First-principles data

With r2SCAN meta-GGA, we obtain for hafnium vanadium nitride (Hf3VN4) (Pm-3m) (in the Hf3TiN4 lattice) (remark: doubtful) a magnetization M of 0.33 Bohr magnetons per atom.

Calculations on cobalt tin sulfide (Co3Sn2S2) (R-3m) (under biaxial strain of +0.5% in the (0001) plane) with PBE+rVV10L+U yield a magnetization M of 0.43 Bohr magnetons per atom. In the lab, unstrained Co3Sn2S2 (shandite, R-3m) shows a saturation moment per atom of 0.124 μB (single crystal).

Calculations on intermetallic Ru2FeNi (C2/m) (under biaxial strain of -1.2% in the (001) plane) with DFT (PBEsol) yield a magnetization M of 0.50 Bohr magnetons per atom.

With DFT (PBE), we obtain for H2PbFe2As2O10 (C2/m) (AFM stacking of FM (110) layers) a magnetization M of 0.00 Bohr magnetons per atom.

Calculations on intermetallic Nb3Mo3CoAg (R3) (under biaxial strain of +1.5% in the (0001) plane) with DFT (PBE) yield a magnetization M of 0.17 Bohr magnetons per atom.

With DFT-LDA, we obtain for hafnium titanium vanadium telluride (HfTiVTe6) (P3m1) (in the HfZrVTe6 lattice) a magnetization M of 0.12 Bohr magnetons per atom.

Calculations on manganese silver nitride (Mn3AgN) (P-4m2) (under biaxial strain of +2% in the (001) plane) with r2SCAN meta-GGA yield a magnetization M of 0.00 Bohr magnetons per atom.

Calculations on magnesium cobalt oxide (MgCoO2) (Pmc2_1) with LDA+U yield a magnetization M of 0.00 Bohr magnetons per atom.

With DFT (PBE), we obtain for Ce2YLuO6 (P3m1) a magnetization M of 0.20 Bohr magnetons per atom.

Calculations on lithium cobalt tantalum oxide (Li3Co2TaO6) (C2/m) with mBJ yield a magnetization M of 0.50 Bohr magnetons per atom.

Calculations on MgVPCl (P4/mmm) (biaxially strained by -2.25% in the (001) plane, cell otherwise fixed) with LDA (VWN) yield a magnetization M of 0.00 Bohr magnetons per atom.

Calculations on intermetallic FeCoPtNi (Pmmm) with MS2 yield a magnetization M of 1.47 Bohr magnetons per atom. As measured, FeCoPtNi (alloy, Fm-3m) has a saturation moment per atom of 1.452 μB (50 K, isothermal magnetization).

Calculations on titanium yttrium scandium oxide (Ti2YScO6) (P3m1) (pressurized to 1.5 GPa) with DFT (PBE) yield a magnetization M of 0.20 Bohr magnetons per atom.

With DFT (PBEsol), we obtain for antiperovskite Fe3NiN (-1.5% [110] uniaxial strain) a magnetization M of 1.50 Bohr magnetons per atom. Experiment gives unstrained Fe3NiN (Pm-3m) a saturation moment per atom of 1.44 μB.

With WC, we obtain for intermetallic RuIr2Co (C2/m) (under biaxial strain of -0.8% in the (001) plane) a magnetization M of 0.29 Bohr magnetons per atom.

With DFT (PBEsol), we obtain for strontium hafnium chromium oxide (Sr2HfCrO6) (P4/mmm) a magnetization M of 0.20 Bohr magnetons per atom.

Calculations on BaVO2S (Pmm2) (+0.75% uniaxial strain along [010]) with rev-vdW-DF2 yield a magnetization M of 0.16 Bohr magnetons per atom.

With DFT (PBE), we obtain for L10 NiFe (P4/mmm) (under biaxial strain of +1.5% in the (100) plane) a magnetization M of 1.59 Bohr magnetons per atom. Experiment gives unstrained Fe0.5Ni0.5 (alloy, Fm-3m) a saturation moment per atom of 1.69 μB (experimental value quoted from Swartzendruber et al.).

With PBE+U, we obtain for Rb2MnNiF6 (R3m) a magnetization M of 0.20 Bohr magnetons per atom.

With DFT (PBEsol), we obtain for mercury manganese sulfide (HgMnS2) (R3m) (remark: not the ground state) a magnetization M of 1.25 Bohr magnetons per atom.

With DFT-LDA, we obtain for rhenium(VI) chloride (ReCl6) (R-3) (pressurized to 2 GPa) a magnetization M of 0.00 Bohr magnetons per atom.

With PBE+U, we obtain for yttrium cobalt oxide (Y4CoO7) (P-1) a magnetization M of 0.00 Bohr magnetons per atom.

With WC, we obtain for intermetallic Mn2PtNi5 (Pmmm) (+2% [100] uniaxial strain) a magnetization M of 1.11 Bohr magnetons per atom.

With r2SCAN meta-GGA, we obtain for cesium silver chromium fluoride (CsAgCrF6) (Imma) a magnetization M of 0.00 Bohr magnetons per atom.